Calculations on the (10-10) surface of CoPd in R-3m, #166 (film thickness 4.6 Å) with DFT (PBEsol) yield a surface formation energy of 2.03 J/m². Measurements on Si3N4 (P31c) find a formation enthalpy of -828.7 kJ/mol, or -1.227 eV/atom (powder, 298.15 K, fluorine combustion calorimetry). With SevenNet-l3i5+D3(BJ) (machine-learned potential), we obtain for alpha-Si3N4 in P31c a formation energy of -1.25 eV/atom. With r2SCAN meta-GGA, we obtain for the (110) surface of NiCu2 in Fm-3m, #225 (film thickness 9.4 Å) a vacuum work function of 4.83 eV. Experimentally, bulk SiO2 (P42/mnm) has an optical gap of 8.75 eV (single crystal, 290 K, optical absorption threshold). Calculations on the (010) surface of silicon dioxide in Cc, #9 (film thickness 12.8 Å) with HSE06@PBE yield a calculated minimum direct band gap of 3.748 eV. With r2SCAN meta-GGA, we obtain for the (100) surface of FeB-type YPt (film thickness 10.4 Å) a near-Fermi-level density of states (DOS, window half-width ≈ 0.2 eV) of 0.627 states/eV per atom. Calculations on the (11-20) surface of rhombohedral lanthanum oxyfluoride (film thickness 8.0 Å) with WC yield a surface formation energy of 0.97 J/m². Calculations on MgZn4SSe4 in R3m with DFT (PBE) yield an orientationally averaged effective hole mass (harmonic average) of 0.310 mₑ. With optB88-vdW, we obtain for Li9PN2 in R-3m, #166 a CBM effective mass of 0.36 mₑ. Calculations on SnSiGe2 in R3m with MACE-MPA-0 (machine-learned potential) yield a mean atomic volume of 25.3 Å^3/atom. Calculations on a free-standing 2D crystal of ScNbSe4 in P2/m, #10 (1 monolayer) with rVV10 (remark: doubtful: it includes the strain energy of another functional's geometry) yield a formation energy of -0.92 eV/atom. Calculations on the (110) surface of LiFe2ZnAs2 in Pmma, #51 (film thickness 7.7 Å) with DFT (PBE) (remark: doubtful) yield a calculated energy band gap of 0.00 eV. When InN (P63mc) is measured, the electron affinity is 5.8 eV. With revPBE+D3(BJ), we obtain for the (10-10) surface of wurtzite indium(III) nitride (film thickness 6.2 Å) an EA of 4.20 eV.